Calculated properties

## Ca1 O10 Sr1 Te2 Zn2 (#5)
DFT-r2SCAN results
remark: doubtful: the cell and its end members may not have kept one structure
mixing energy relative to CaZnTeO₅ and SrZnTeO₅ in the C2/c structure: -0.480 meV per atom

## cesium rubidium thallium bromide (Cs₂Rb₂TlBr₅) (#5)
DFT (LDA) results
volume per atom: 39.4 Å^3/atom

## PbSn3Se4 (Cmmm)
DFT-PBEsol results
B0: 55 GPa

## Ge2 S1 Se2 Sn2 Te1 (#6)
DFT (LDA) results
CBM effective mass: 0.21 m₀

## hafnium zirconium carbide (HfZr₃C₄) (#8), at the lattice parameters of HfZr₃B₄
DFT-r2SCAN results
density of electronic states g(E) within roughly 0.2 eV on either side of the Fermi level: 0.140 states/eV per atom

## Ba1 F1 Se2 Y1 (#123), (001) in-plane biaxial strain of -2%
DFT-PBEsol results
strain-induced change in total energy: 10.75 meV per atom
average in-plane stress (tensile positive): -3.416 GPa

## Pb5SSe4 (C2/m)
PET-MAD-S 1.6 (machine-learned potential) results
min. optical phonon freq. at Γ (imag. as negative): 34.78 cm^-1

## Mg2Cd3Se5 (R-3m)
DFT-r2SCAN results
volume per atom: 22.0 Å^3/atom

## TiAs (titanium monoarsenide) (#187), -3% (0001) biaxial strain, out-of-plane dimension fixed
HSE12s results
calculated VBM–CBM gap: 0.00 eV
experiment: unstrained TiAs (P63/mmc): band gap = 0 eV (metallic, no gap)

## La3ZnCd2 (P4/mmm)
DFT-r2SCAN results
remark: without LO-TO splitting
highest phonon wavenumber at q = 0 (without LO–TO splitting): 112 cm^-1

## titanium niobium carbide (TiNbC) (#109)
DFT-PBEsol results
B0: 189 GPa

## LaYSe3 (Fdd2)
DFT-PBEsol results
volume per atom: 30.9 Å^3/atom

## SiGe4C (P3m1)
DFT-r2SCAN results
volume per atom: 18.7 Å^3/atom

## intermetallic Sc₂Pb (#194), at the lattice parameters of Sc₂Sn
DFT-r2SCAN results
min. optical phonon freq. at Γ (imag. as negative): 60.95 cm^-1

## intermetallic MgLaPt (#129)
DFT-PBEsol results
bulk resistivity at room temperature: 32.0 micro-ohm cm

## Be1 Se1 Te1 Zn1 (#25), +3.6% axial strain along [001] at fixed cross-section
DD-r2SCANH results
remark: doubtful: the step to a band edge, which was taken from another method's bands, may not hold here
calculated VBM–CBM gap: 2.56 eV